Calculated properties

Within r²SCANh, AgSbTe (space group Pnma) is found to have a magnetic moment of 0.00 μB per atom.
Within DFT (r2SCAN), the (210) surface of zinc-blende GeSi (space group F-43m) is found to have a surface energy γ of 1.38 J/m^2.
NaSrAs (space group P-62m) was studied in AFQMC on the volume (with the RPA's size correction and r²SCAN+rVV10's curve), where its volume from auxiliary-field quantum Monte Carlo equals 26.88 Å^3/atom and its auxiliary-field QMC bulk modulus B equals 38 GPa. When it is measured, the volume is 27.04 Å³/atom (diffraction).
The (121) surface of HgSbP (space group I212121) was studied in DFT (r2SCAN), where its surface energy γ equals 0.33 J/m^2.